Crystal; Symmetry; Case; Method; Mean atomic volume [Å3/atom]; measured
telluronevskite (Bi3Se2Te); No. 164; -; r²SCAN+rVV10; 31.6; -
BaGe0.125Si0.875O3; No. 19; disordered solid solution; DFT (r2SCAN); 16.2; -
Cr3(PO4)2; P21/c; -; r²SCAN+U; 11.8; -
Ba3Ga3O14Si2Ta; No. 150; -; DFT (r2SCAN); 14.3; volume = 14.17 Å³/atom (298 K, diffraction)
LaGa0.25Ti0.75O3; No. 62; disordered solid solution; r²SCAN+U; 12.4; -
stannite Cu2ZnGeS4; I-42m; -; DFT (r2SCAN); 18.5; -
Ba2V0.75Fe0.25O4; P21/c; random alloy; r²SCAN+U; 17.4; -
niobium vanadium oxide NbV2O7; No. 205; -; r²SCAN+U; 16.7; -